Simulation summary

DFT-PBEsol gives N substituting for B (site 3 of 3) in hP12-WB2 (P63/mmc) (12.5% N) an electronic density of states near the Fermi level (within about 0.4 eV) of 0.311 states/eV per atom.

DFT-PBE gives 4H-Ag(10-10) (d_slab = 7.6 Å) (remark: doubtful) an electronic density of states near the Fermi level (within about 0.2 eV) of 0.312 states/eV per atom.

DFT-PBEsol predicts that a 2D sheet of Mo2SSe2Te has a mixing energy relative to isostructural Mo2S3Te and Mo2Se3Te sheets of 6.666 meV/atom.

MACE-MPA-0 (machine-learned potential) gives a cobalt substitutional on platinum in fluorite-type Ga2Pt (Fm-3m, No. 225) (1 out of 8) a substitution energy E_sub of 1.39 eV.

HSE06@PBE gives 2H delafossite AlAuO2(10-10) (d_slab = 5.1 Å) a calculated band gap of 1.25 eV.

DFT-PBEsol predicts that a tin substitutional on indium (site 2 of 2) in K-Na-In-Al compound KNa3In2Al2 (P-4m2, No. 115) (1 out of 8) has a substitution energy E_sub of -0.12 eV.

DFT-PBE predicts that a neutral cobalt-on-nickel antisite in CoNiSi4 (cobalt nickel silicide) (R-3m, No. 166) (cell size N_atoms = 48) has an average nearest-neighbor outward relaxation at the defect site of -0.029 angstrom and a largest displacement of a host atom of 0.041 angstrom.

DFT-PBE gives γ-AlTi(110) (d_slab = 14.0 Å) an electronic density of states near the Fermi level (within about 0.2 eV) of 0.987 states/eV per atom.

DFT-PBE predicts that the (11-20) surface of YScO3 (yttrium scandium oxide) (P3m1, No. 156) (d_slab = 7.1 Å) has a specific surface energy of 1.19 J/m^2.

r²SCAN+D3(BJ) predicts that a 2D sheet of Sb2SeTe2 (R3m, No. 160) (3 layers thick) has a calculated E_g (direct) of 0.187 eV. In experiments on bulk Sb2SeTe2 (alloy, R-3m), the band gap is 0.24 eV (300 K, infrared transmission).

DFT-HSE06 gives P substituting for S in TlBiS2 (R-3m) (under +1.5% of biaxial strain in the (0001) plane, 12.5% P) a calculated widest gap in the density of states around E_F of 0.372 eV and a calculated occupied-unoccupied gap of 0.000 eV. In the lab, undoped TlBiS2 (R-3m) shows a band gap of 0.4 eV.

DFT-PBEsol gives an antimony substitutional on tin in GeO8Si2Sn (Immm, No. 71) (1 out of 4) an a of 5.772 angstrom, a lattice constant b of 6.181 angstrom, a c of 6.330 angstrom, an average bond length at the dopant site (6 nearest neighbors) of 2.012 angstrom and a relative change in mean atomic volume of 1.123 %.

DFT-PBE gives neutral lithium at an interstitial site in alpha-quartz O2Si (cell size N_atoms = 27) a largest displacement of a host atom of 0.160 angstrom.

r²SCAN+rVV10 predicts that the (10-10) surface of Mn-Ir compound Mn3Ir (P63/mmc, No. 194) (d_slab = 8.9 Å) (remark: doubtful) has an electronic density of states near the Fermi level (within about 0.2 eV) of 0.897 states/eV per atom.

DFT-PBE gives α-MgO4S an a of 5.216 angstrom, a lattice constant b of 8.005 angstrom and a c of 6.599 angstrom. Measurements on it find a = 5.175, b = 7.876, c = 6.495 Å (300 K, neutron powder diffraction, on the paper's own axes).

rev-vdW-DF2 gives a 2D sheet of GaSeTeTl (R3m, No. 160) (4 layers thick) (remark: doubtful) a work function of 5.91 eV.

DFT (LDA) gives a 2D sheet of ZrS3 (zirconium sulfide) an electron effective mass m* of 0.52 mₑ.

PBE+D3(BJ) gives a 2D sheet of WReS4 (tungsten rhenium sulfide) (Cm, No. 8) (1 monolayer) a cleaving energy of 0.58 J/m^2.

DFT-PBE gives Mg2Zn3O5 (magnesium zinc oxide) (R3m, No. 160) an a of 3.271 angstrom and a c of 39.83 angstrom.

PBE0@PBE gives a 2D sheet of Bi4SSe3Te2 (C2/m, No. 12) (2 layers thick) a calculated band gap of 1.20 eV.

DFT-PBEsol gives AsGa5Sb4 (I-4, No. 82) a volume per atom of 27.3 Å^3/atom.

PBE+D3(BJ) predicts that C substituting for N in AlIn3NSb3 (R3m) (under +1.2% of biaxial strain in the (0001) plane (on the ordered crystal's own axes), 1 in 4) (remark: doubtful: it includes the strain energy of another functional's geometry) has a substitution energy E_sub of 1.69 eV.

DFT-PBEsol gives a neutral In vacancy in BiInO3 (R32) (30-atom cell) an average nearest-neighbor outward relaxation at the defect site of 0.327 angstrom and a largest displacement of a host atom of 0.453 angstrom.

DFT-r2SCAN predicts that BiIS(010) (Pnma, No. 62) (d_slab = 8.3 Å) has a conduction band minimum below the vacuum level of 3.79 eV. As measured, BiIS (Pnma) has an electron affinity of 4.3 eV (film, nanostructure, UPS ionisation energy minus optical gap).

PET-OMat-S+D3(BJ) (machine-learned potential) predicts that Ge3Sn2SiN8 (Pm) (remark: doubtful: the cell and its end members may not have kept one structure) has an alloy formation enthalpy from the P-6 parent compounds Ge3Si3N8 and Ge3Sn3N8 of 51.94 meV/atom.

DFT-PBEsol predicts that CaF2-type NiSi2 has an electronic density of states near the Fermi level (within about 0.2 eV) of 0.305 states/eV per atom and an average electron speed at the Fermi level of 6.878 10⁵ m/s.

PET-OMat-S (machine-learned potential) gives Ge3Pt4Si (Pm, No. 6) a formation energy of -0.51 eV atom⁻¹.

DFT-PBE predicts that the (001) surface of KNaTe (Pnma) (4.7 Å film) has a specific surface energy of 0.21 J/m^2.

revPBE+D3(BJ) predicts that Cl4H2Mg3(100) (I4/mmm, No. 139) (d_slab = 7.3 Å) has a calculated E_g (direct) of 4.529 eV.

DFT-PBEsol predicts that Li4Cl3Br (C2/m) (remark: without LO-TO splitting) has an ω_max(Γ) of 394 1/cm.

DFT-r2SCAN gives Al3Ga2AsSb4 (Cm) a volume per atom of 27.9 Å^3/atom.

DFT-PBE predicts that S2SiTa2 (R-3m, No. 166) has an electronic density of states near the Fermi level (within about 0.2 eV) of 0.336 states/eV per atom.